{"formula": "chalcopyrite MgSiN2", "sg": "I-42d, No. 122", "case": "(110) face, 8.2 Å film", "xc": "DFT (PBE)", "ionization potential (IP) [eV]": 5.29}
{"formula": "Pt4S4TeSe3", "case": "two-dimensional (2D) nanosheet", "xc": "HSE03", "remark": "doubtful", "ionization potential (IP) [eV]": 6.63}
{"formula": "alpha-PtO2", "sg": "P-3m1", "case": "sheet, 2 layers", "xc": "WC", "ionization potential (IP) [eV]": 7.16}
{"formula": "MgCdI4", "sg": "C2/m, No. 12", "case": "two-dimensional (2D) nanosheet, 1 layer", "xc": "PBE0@PBE", "ionization potential (IP) [eV]": 7.29}
{"formula": "In4Se2TeS", "case": "sheet", "xc": "DFT (PBE)", "remark": "doubtful", "ionization potential (IP) [eV]": 5.76}
{"formula": "3R-MoS2", "case": "two-dimensional (2D) nanosheet, 1 layer", "xc": "PBE+D3(BJ)", "ionization potential (IP) [eV]": 5.89, "lab value": "MoS2 (2H monolayer, P63/mmc): ionisation energy 6.02 eV (monolayer, UPS)"}
{"formula": "BNbO4", "sg": "I41/amd", "case": "(110) surface, 8.9 Å film", "xc": "PW91", "ionization potential (IP) [eV]": 7.80}
{"formula": "Al2CS", "sg": "R3m, No. 160", "case": "(11-20) face, 3.4 Å film", "xc": "HSE06 hybrid DFT", "ionization potential (IP) [eV]": 5.29}
{"formula": "B3 AlP", "case": "(110) face, 15.5 Å film", "xc": "HSE06@PBE", "ionization potential (IP) [eV]": 6.20}
{"formula": "CrAlO2Cl2", "sg": "Pmm2, No. 25", "case": "two-dimensional (2D) nanosheet, 1 layer", "xc": "rev-vdW-DF2", "remark": "doubtful", "ionization potential (IP) [eV]": 5.94}
{"formula": "BN", "sg": "P-6m2, No. 187", "case": "two-dimensional (2D) nanosheet, 3 layers", "xc": "HSE06@PBE", "ionization potential (IP) [eV]": 6.59}
{"formula": "AgTlTe", "sg": "Pnma", "case": "(010) surface, 4.9 Å film", "xc": "DFT (PBE)", "ionization potential (IP) [eV]": 3.71}
{"formula": "Cd3Zn2Se4Te", "sg": "Cm, No. 8", "case": "(010) face, 8.6 Å film", "xc": "SCAN", "ionization potential (IP) [eV]": 5.90}
{"formula": "Nb2AsP", "sg": "Imm2, No. 44", "case": "(010) face, 3.4 Å film", "xc": "DFT (PBEsol)", "ionization potential (IP) [eV]": 4.92}
{"formula": "KF", "sg": "Fm-3m", "case": "(110) surface, 9.4 Å film", "xc": "PBE+D3(BJ)", "ionization potential (IP) [eV]": 5.59, "lab value": "KF (Fm-3m): ionisation energy 10.44 eV (photoelectric threshold)"}
{"formula": "InGaP2", "sg": "Pmn21, No. 31", "case": "(100) face, 4.0 Å film", "xc": "DFT-LDA", "ionization potential (IP) [eV]": 5.87}
{"formula": "CdPbO2", "sg": "P21/m, No. 11", "case": "(010) face, 6.0 Å film", "xc": "DFT (PBEsol)", "ionization potential (IP) [eV]": 5.01}
{"formula": "orthorhombic MgGeN2", "sg": "Pna21, No. 33", "case": "(010) face, 6.6 Å film", "xc": "DFT (PBEsol)", "ionization potential (IP) [eV]": 5.47}
{"formula": "InAlSb2", "sg": "P3m1, No. 156", "case": "(11-20) face, 4.5 Å film", "xc": "r2SCAN+D4", "ionization potential (IP) [eV]": 5.39}
{"formula": "moncheite (PtTe2)", "case": "(10-10) face, 3.5 Å film", "xc": "DFT (PBE)", "ionization potential (IP) [eV]": 4.81}
{"formula": "Pt4SSe7", "sg": "Pm", "case": "sheet, 2 layers", "xc": "r2SCAN meta-GGA", "remark": "doubtful", "ionization potential (IP) [eV]": 5.00}
{"formula": "HCdOCl", "sg": "P63mc, No. 186", "case": "(11-20) face, 9.1 Å film", "xc": "HSE06@PBE", "ionization potential (IP) [eV]": 8.15}
{"formula": "alpha-quartz GeO2", "case": "(0001) face, 11.5 Å film", "xc": "DFT (PBE)", "ionization potential (IP) [eV]": 8.30}
{"formula": "LuScSbBi", "sg": "R3m, No. 160", "case": "(11-20) face, 4.3 Å film", "xc": "WC", "ionization potential (IP) [eV]": 4.21}
{"formula": "rhombohedral perovskite LaAlO3", "case": "(11-20) face, 10.7 Å film", "xc": "PBE0", "ionization potential (IP) [eV]": 7.62}
{"formula": "Bi2S3", "case": "two-dimensional (2D) nanosheet", "xc": "r2SCAN meta-GGA", "ionization potential (IP) [eV]": 6.14}
{"formula": "MoSeTe", "sg": "R3m, No. 160", "case": "two-dimensional (2D) nanosheet, 3 layers", "xc": "HSE06@PBE", "remark": "doubtful", "ionization potential (IP) [eV]": 3.68}
{"formula": "LuNbO4", "sg": "I41/amd", "case": "(110) surface, 5.0 Å film", "xc": "r2SCAN meta-GGA", "ionization potential (IP) [eV]": 7.74}
{"formula": "In2NP", "sg": "P3m1, No. 156", "case": "(11-20) face, 3.9 Å film", "xc": "DFT (PBE)", "ionization potential (IP) [eV]": 5.33}
{"formula": "In4AlP2As3", "sg": "R3m, No. 160", "case": "(11-20) face, 4.2 Å film", "xc": "r2SCAN meta-GGA", "ionization potential (IP) [eV]": 5.59}
{"formula": "MgZnSSe", "sg": "R3m, No. 160", "case": "(11-20) face, 10.0 Å film", "xc": "DFT (PBEsol)", "ionization potential (IP) [eV]": 5.88}
{"formula": "tetragonal ZrO2", "case": "(101) face, 11.8 Å film", "xc": "DFT (PBE)", "ionization potential (IP) [eV]": 6.76}